With DFT-PBEsol, we obtain for La2RuAlO6 in I4/m (-1% biaxial strain in the (001) plane) a density of states within about 0.2 eV of the Fermi level of 0.429 states/eV per atom, a spin polarisation near the Fermi level of -84.89 %, a largest spin moment on one atom of 0.538 μB, an energy relative to the unstrained cell of 2.502 meV/atom and a mean in-plane stress, positive in tension of -3.558 GPa.

With MACE-MPA-0 (machine-learned potential), we obtain for ScPdZnAl in F-43m (remark: without LO-TO splitting) a highest zone-center phonon frequency of 244 cm⁻¹.

Calculations on ordered CoGe0.5Si0.5 in P4/mmm with SevenNet-l3i5 (machine-learned potential) (remark: doubtful: it relaxed to a cell whose proportions differ from the given one's by over 8%; without LO-TO splitting) yield a highest zone-center phonon frequency of 325 cm⁻¹.

With DFT-PBEsol, we obtain for iron palladium in Pm-3m (remark: not the ground state) a density of states within about 0.2 eV of the Fermi level of 1.457 states/eV per atom, a mean Fermi velocity of 2.797 10⁵ m/s, a spin polarisation near the Fermi level of -84.25 %, a largest spin moment on one atom of 3.039 μB and an energy relative to the CuPt type structure of 67.92 meV/atom. When FePd (P4/mmm) is measured, the ordered moment is 2.9 μB (for Fe, neutron diffraction).

With DFT (LDA), we obtain for SrTiO3 in R3m a volume of 11.5 Å³ per atom. Experimentally, SrTiO3 (Pm-3m) has a volume of 11.85 Å³/atom (diffraction).

With PBE+D3, we obtain for lanthanum gallate in Imma a volume of 12.1 Å³ per atom. Experimentally, LaGaO3 (Pnma) has a volume of 11.78 Å³/atom (diffraction).

Calculations on cesium platinum iodide in Fm-3m (with the lattice vectors of Rb2PtI6) with DFT-PBE (remark: doubtful) yield a hole mass (harmonic mean over directions) of 0.891 m_e.

With MACE-MPA-0 (machine-learned potential), we obtain for Al2LiNaO4 in Pc a lowest optical phonon at the zone centre (negative if imaginary) of 143.1 cm⁻¹.

Calculations on PbMgGe2N4 in Cm with DFT-PBE yield a shortest distance from Pb to its first shell of neighbours of 2.332 Å and a longest distance from Pb to its first shell of neighbours of 2.420 Å.

Calculations on ordered RbBr0.5I0.5 in P4/mmm with PET-MAD-S 1.6 (machine-learned potential) yield a formation energy of -1.95 eV per atom.

Calculations on TeGeO4 in Cmmm (with the lattice vectors of TeSiO4) with DFT-PBEsol yield a mean distance to the nearest neighbour of 1.904 Å and a mean distance from the Ge site to its 6 nearest neighbours of 1.883 Å.

Calculations on γ-dicalcium silicate in Pnma with DFT (r2SCAN) yield a lattice constant a of 11.24 Å, a lattice constant b of 6.761 Å, a lattice constant c of 5.087 Å, a density of 2.958 g/cm³, a mean distance to the nearest neighbour of 1.831 Å and a shortest distance from Si to its first shell of neighbours of 1.628 Å. Experiment gives it a = 11.371, b = 6.782, c = 5.091 Å (diffraction, on the paper's own axes) and a density of 2.969 g/cm³ (olivine, from X-ray cell).

Calculations on V2O2Se in I41md (at 4.5 gigapascals) with DFT (r2SCAN) yield a calculated band gap of 0.00 eV.

With DFT-PBEsol, we obtain for Li2CoCl4 in Cmmm (+1.6% uniaxial strain along [100]) a net magnetic moment of 0.43 μB per atom. Measurements on unstrained Li2CoCl4 (Cmmm) find a saturation moment per atom of 0.34 μB (powder, in a saturating field, 2.5 K, SQUID magnetisation at 70 kOe).

With PET-OMat-S+D3(BJ) (machine-learned potential), we obtain for SiGe5N8 in Cc a volume of 12.2 Å³ per atom.

Calculations on cesium copper tribromide in C2221 with rSCAN yield a calculated smallest direct gap of 0.425 eV.

With DFT-PBEsol, we obtain for Ba4AlGa3Si4H4 in P3m1 (remark: without LO-TO splitting) a highest zone-center phonon frequency of 1239 cm⁻¹.

Calculations on Co6WTa in P4/mmm (under biaxial strain of +1.6% in the (001) plane, other dimensions fixed) with DFT (LDA) yield a calculated band gap of 0.00 eV.

Calculations on HfSnTe2Se2 in C2 (+1.5% uniaxial strain along [100]) with DFT-PBE yield a volume of 38.7 Å³ per atom.

Calculations on cubic palladium diselenide with DFT-PBEsol yield a volume of 19.9 Å³ per atom. In experiments on PdSe2 (Pbca), the volume is 21.20 Å³/atom (diffraction).

With DFT-PBEsol, we obtain for PdPtTe2Se2 in Pm a density of states within about 0.2 eV of the Fermi level of 0.422 states/eV per atom.

With DFT (LDA), we obtain for Pb2SiC in P-6m2 a formation energy of 2.17 eV per atom.

Calculations on V3SrO8 in P21/m with PBE+U yield a volume of 13.7 Å³ per atom.

With DFT-PBEsol, we obtain for mercury sulfide in F-43m (with the lattice vectors of HgSe) a longitudinal speed of sound in a polycrystal of 2.821 km/s, a transverse speed of sound in a polycrystal of 1.655 km/s and an elastic Debye temperature of 177.9 K. As measured, unstrained HgS (cinnabar, P3121) has a longitudinal speed of sound of 2.4 km/s and a transverse speed of sound of 1.27 km/s. As measured, unstrained HgS (phase not stated) has a Debye temperature of 152 K (calorimetric, extrapolated to 0 K).